{"formula": "NaAgF6", "sg": "R-3", "case": "+2% uniaxial strain along [1-100]", "xc": "r2SCAN meta-GGA", "remark": "doubtful: two programs disagree under PBEsol", "atomic volume [Å^3/atom]": 14.0}
{"formula": "Sr2CdO3", "sg": "I4/mmm", "xc": "DFT (PBEsol)", "remark": "doubtful", "softest optical mode frequency at q = 0 (negative if unstable) [cm⁻¹]": 34.47}
{"formula": "Na2CdSiSeTe3", "sg": "Cm", "xc": "DFT (PBEsol)", "atomic volume [Å^3/atom]": 30.1}
{"formula": "SnSi6C", "sg": "Pm", "case": "-2.25% biaxial strain in the (100) plane", "xc": "r2SCAN meta-GGA", "remark": "doubtful", "softest optical mode frequency at q = 0 (negative if unstable) [cm⁻¹]": -51.86}
{"formula": "fluorite-type PtSn2", "experiment": "volume = 22.19 Å³/atom (diffraction)", "xc": "PET-OMAD-S (machine-learned potential)", "atomic volume [Å^3/atom]": 22.4}
{"formula": "Ta2NbV3", "sg": "R-3m", "xc": "DFT-LDA", "remark": "doubtful: it includes the strain energy of another functional's geometry", "heat of formation [eV atom⁻¹]": 0.00}
{"formula": "BaZnLa2O5", "sg": "Immm", "xc": "r2SCAN meta-GGA", "heat of formation [eV atom⁻¹]": -3.02}
{"formula": "RhPt2Zn", "sg": "Cmmm", "case": "-4.5% biaxial strain in the (001) plane", "xc": "HSEsol", "remark": "without LO-TO splitting", "maximum zone-center phonon frequency (no LO-TO splitting) [cm⁻¹]": 269}
{"formula": "D019 YMg3", "xc": "PET-OMAD-S (machine-learned potential)", "elastic stiffness coefficient c44 [GPa]": 22.50, "Poisson's ratio ν_H in the Hill approximation": 0.244, "longitudinal sound speed in the polycrystalline material [km s⁻¹]": 5.103, "transverse elastic wave velocity in the polycrystal [km s⁻¹]": 2.967, "elastic-constant Debye temperature T_D [K]": 338.4}
{"formula": "Sn3Ge5", "sg": "P-4m2", "case": "+0.75% biaxial strain in the (110) plane", "xc": "DFT (PBEsol)", "D(E) averaged from about 0.2 eV below to about 0.2 eV above E_F [states/eV per atom]": 0.069, "strain energy [meV per atom]": 0.880, "half-trace of the in-plane stress tensor (compression negative) [GPa]": 0.674}
{"formula": "CsHF", "sg": "C2/m", "xc": "DFT-LDA", "remark": "doubtful: it relaxed to a cell whose proportions differ from the given one's by over 8%", "atomic volume [Å^3/atom]": 20.1}
{"formula": "V4Mo2N3", "sg": "C2", "xc": "WC", "theoretical bandgap energy [eV]": 0.00}